Simulation summary

[vdW-DF] hexagonal N3P5Sn3Zr3 [P-6, no. 174] (remark: doubtful: it includes the strain energy of another functional's geometry): formation energy per atom = -0.34 eV atom⁻¹
[DFT-r2SCAN] monoclinic CSi7 [Cm, no. 8]: theoretical E_gap = 0.00 eV
[LDA (VWN)] cubic H3MnNa [Pm-3m, no. 221], biaxially strained by +1.5% in the (111) plane (remark: not the ground state): magnetic moment = 0.00 Bohr magnetons per atom
[DFT-PBEsol] tetragonal GeSb2Te4 [I-4m2, no. 119] (remark: doubtful: it includes the strain energy of another functional's geometry): formation energy per atom = 0.00 eV atom⁻¹ [experimental value: GeSb2Te4 (phase not stated): formation enthalpy -92 kJ/mol]
[DFT-PBEsol] trigonal BeSe2Zn [P3m1, no. 156], shear strain of +4.5% between the [1-100] and [0001] directions: lowest optical-branch frequency at the BZ center (negative for an imaginary mode) = 70.18 1/cm
[DFT-PBE] orthorhombic AgAl6Cu5 [Pmmm, no. 47]: electronic density of states near the Fermi level (within about 0.4 eV) = 0.274 states/eV per atom
[DFT (LDA)] Ni3TeO6 [R3]: magnetic moment = 0.20 Bohr magnetons per atom
[PBEsol+D3(BJ)] rhombohedral N2SnZn [R3m, no. 160], with the lattice vectors of ZnGeN2: theoretical E_gap = 0.00 eV
[r2SCAN+rVV10] orthorhombic Fe4Mn [Fmmm, no. 69]: theoretical E_gap = 0.00 eV
[DFT (LDA)] rhombohedral N3Ta2W [R32, no. 155]: bulk modulus B0 = 396 GPa
[vdW-DF-C09] trigonal Al4SSe3 [P3m1, no. 156]: theoretical Eg^dir = 2.173 eV
[DFT-PBE] ThCr2Si2-type PrCo2Si2 [I4/mmm], +1.6% biaxial strain in the (001) plane (remark: doubtful: the cells may be in different spin or electronic states, so their differences needn't come from the stated change): mean atomic volume = 15.7 Å³ per atom
[rev-vdW-DF2] rhombohedral BrMn2P [R3m, no. 160], under an applied pressure of 1.5 GPa: mean atomic volume = 18.5 Å³ per atom
[PBE+D3(BJ)] rhombohedral PtTe [R-3m, no. 166], +3% strain applied along the [1-100] axis: unit-cell parameter c = 19.44 Å, ρ = 11.94 g/cc, average nearest-neighbor distance = 2.612 Å, min. Te–1NN distance = 2.612 Å, longest Te bond length in the first coordination shell = 2.614 Å, average lateral strain = -1.210 % [experimental value: unstrained PtTe (R-3m): a = 3.958, c = 19.819 Å (295 K, powder X-ray diffraction)]
[PBE+U] hexagonal Cr3La2O9Y [P63cm, no. 185]: lattice parameter a = 6.305 Å, unit-cell parameter c = 12.09 Å
[PET-OMAD-S (machine-learned potential)] diamond cubic Si (remark: without LO-TO splitting): highest-frequency Γ mode without LO–TO splitting = 506 1/cm [experimental value: highest zone-centre phonon 521 cm⁻¹ (diamond, Raman scattering)]
[DFT-PBEsol] triclinic Al2As2In2PSb [P1, no. 1], P1 ordering, 67% unlike pairs: electron effective mass m* = 0.04 mₑ
[DFT-r2SCAN] vacancy-ordered double perovskite Cl6Cs2Ge, with the lattice vectors of Cs2SnCl6: average nearest-neighbor distance = 2.628 Å, mean bond length between the Ge site and its 6 nearest neighbours = 2.318 Å
[DFT-PBE] alpha-Mg, under an applied pressure of 1 GPa: lattice parameter a = 3.173 Å, unit-cell parameter c = 5.126 Å, ρ = 1.806 g/cc, average nearest-neighbor distance = 3.150 Å, min. Mg–1NN distance = 3.150 Å, longest Mg bond length in the first coordination shell = 3.173 Å [experimental value: Mg (P63/mmc) at ambient pressure: density 1746 kg/m³ (293 K); Mg (hcp, P63/mmc) at ambient pressure: a = 3.209, c = 5.211 Å (powder, 300 K, X-ray diffraction)]
[DFT-PBEsol] orthorhombic CGe2Si2Sn [Imm2, no. 44], biaxially strained by +1.2% in the (001) plane: longest Si bond length in the first coordination shell = 2.363 Å, strain along the (001) plane normal = -1.075 %
[DFT-PBE] rhombohedral AlCo4InMn2 [R-3m, no. 166]: electronic density of states near the Fermi level (within about 0.2 eV) = 0.679 states/eV per atom, spin polarisation in the vicinity of the Fermi level = 52.93 %, largest local magnetic moment (spin contribution) = 2.803 μB
[DFT-PBE] trigonal C3Si2Sn [P3m1, no. 156], biaxially strained by -1% in the (0001) plane (remark: without LO-TO splitting): highest-frequency Γ mode without LO–TO splitting = 876 1/cm
[DFT-PBEsol] Cs6CuAgO2 [P-6m2]: electron effective mass m* = 0.56 mₑ
[revPBE] monoclinic Ge5HfN8 [Pm, no. 6] (remark: doubtful): hole eff. mass (directional harmonic avg.) = 1.766 mₑ